| formula | symmetry | case | expt. | theory | remark | result |
|---|---|---|---|---|---|---|
| bismuth tetroxide | Fm-3m | - | - | rSCAN | doubtful: it includes the strain energy of another functional's geometry | formation enthalpy -1.01 eV per atom |
| ordered CdS0.625Se0.25Te0.125 | P3m1 | - | - | PET-OMat-S (machine-learned potential) | without LO-TO splitting | highest phonon wavenumber at q = 0 (without LO–TO splitting) 276 cm^-1 |
| Mn3Pt | P-4m2 | +1.6% [100] uniaxial strain | unstrained Mn3Pt (Pm-3m): ordered moment = 3 μB (for Mn, 77 K, neutron powder diffraction) | r2SCAN | - | density of states within about 0.4 eV of the Fermi energy 0.617 states/eV per atom; highest spin magnetic moment among all atomic sites 3.515 Bohr magnetons |
| ZnAuSb | P63mc | (0001) in-plane biaxial strain of -1.5% | - | HSE06 | - | density of states within about 0.2 eV of the Fermi energy 0.325 states/eV per atom |